At the HSE06 hybrid DFT level, USb in Fm-3m shows a volume of 32.6 Å³ per atom. Measurements on it find a volume of 29.85 Å³/atom (diffraction).
According to DFT-LDA, Fe2CoPtNi2 in P4mm has a volume of 11.2 Å³ per atom.
According to r2SCAN+rVV10+SOC, CaIn2Sb in P4/mmm has a volume of 26.4 Å³ per atom.
At the PET-OMat-S (machine-learned potential) level, CuBC4N4 in P-43m shows a volume of 16.0 Å³ per atom.
According to DFT (PBEsol), Pd2CdAuZn in Cmcm has a volume of 15.5 Å³ per atom.
At the HSE06 hybrid DFT level, HfN in P63/mmc shows a volume of 11.6 Å³ per atom. Measurements on HfN (Fm-3m) find a volume of 11.53 Å³/atom (diffraction).
According to DFT (PBEsol), La4LuZr3Bi2Sb2 in C2 has a volume of 28.1 Å³ per atom.
At the r2SCAN meta-GGA level, Mg7Se5Te2 in R3m (uniaxially strained by -1% along [11-20]) shows a volume of 28.1 Å³ per atom.
At the r2SCAN meta-GGA level, Cs2PdSe2 in Immm shows a volume of 32.8 Å³ per atom.
According to HSE06 hybrid DFT, scheelite-type CaMoO4 in I41/a (at 8 GPa) has a volume of 12.1 Å³ per atom. Experimentally, CaMoO4 (I41/a) at ambient pressure has a volume of 12.98 Å³/atom (diffraction).
According to SevenNet-0 (machine-learned potential), Ta4RuCo7 in P2/m (under biaxial strain of +2.4% in the (001) plane) has a volume of 13.2 Å³ per atom.
At the DFT (PBEsol) level, NaZn4As3 in R-3m (uniaxially strained by +0.8% along [11-20]) shows a volume of 19.9 Å³ per atom. Measurements on unstrained NaZn4As3 (R-3m) find a volume of 20.61 Å³/atom (200 K, diffraction).
According to DFT (PBEsol), Ti4GaC3 in P63/mmc (under biaxial strain of -1% in the (0001) plane) has a volume of 11.5 Å³ per atom.
At the PET-OMat-S (machine-learned potential) level, Sr2IrPt in R3m shows a volume of 34.6 Å³ per atom.
According to MEAM (force field), MnFe in R-3m has a volume of 12.1 Å³ per atom.
According to HSE06+D3, C2H8N2 in P21/c has a volume of 7.0 Å³ per atom. In the lab, it shows a volume of 6.70 Å³/atom (296 K, diffraction).